crystal  space group  case  theory  result  measured
Sc5Si3  P63/mcm  element: Sc  a learned potential, harmonic, on a structure that the potential relaxed and DFT didn't  lowest zone-center optical phonon frequency (MLIP, imaginary shown as negative) 53 cm-1; ML-potential frequency of the top Gamma-point phonon excluding the LO shift 366 cm-1; lowest phonon frequency at cell-doubling wavevectors from a machine-learning potential (negative if imaginary) 67 cm-1; most negative phonon frequency (MLIP, 0 if no imaginary modes) 0 cm-1; MLIP maximum phonon frequency 366 cm-1; average vibrational frequency calculated with a machine-learned force field 227 cm-1  -
orthorhombic La<sub>2</sub>IrO<sub>6</sub>  P2<sub>1</sub>2<sub>1</sub>2<sub>1</sub>  -  a learned potential, harmonic, on a structure that the potential relaxed and DFT didn't  lowest zone-center optical phonon frequency (MLIP, imaginary shown as negative) 20 cm-1; ML-potential frequency of the top Gamma-point phonon excluding the LO shift 733 cm-1; lowest phonon frequency at cell-doubling wavevectors from a machine-learning potential (negative if imaginary) 15 cm-1; most negative phonon frequency (MLIP, 0 if no imaginary modes) 0 cm-1; MLIP maximum phonon frequency 733 cm-1; average vibrational frequency calculated with a machine-learned force field 324 cm-1  -
cubic NaO  Pm-3m  -  a learned potential, harmonic, on a structure that the potential relaxed and DFT didn't  lowest zone-center optical phonon frequency (MLIP, imaginary shown as negative) 253 cm-1; ML-potential frequency of the top Gamma-point phonon excluding the LO shift 253 cm-1; lowest phonon frequency at cell-doubling wavevectors from a machine-learning potential (negative if imaginary) 135 cm-1; most negative phonon frequency (MLIP, 0 if no imaginary modes) -205 cm-1; MLIP maximum phonon frequency 292 cm-1  NaO (P-62m): highest zone-centre phonon 794 cm⁻¹ (powder, Raman)
Y2W2C3  C2/m  element: C  a learned potential, harmonic, on a structure that the potential relaxed and DFT didn't  lowest zone-center optical phonon frequency (MLIP, imaginary shown as negative) 133 cm-1; ML-potential frequency of the top Gamma-point phonon excluding the LO shift 736 cm-1; lowest phonon frequency at cell-doubling wavevectors from a machine-learning potential (negative if imaginary) 74 cm-1; most negative phonon frequency (MLIP, 0 if no imaginary modes) 0 cm-1; MLIP maximum phonon frequency 737 cm-1; average vibrational frequency calculated with a machine-learned force field 342 cm-1  -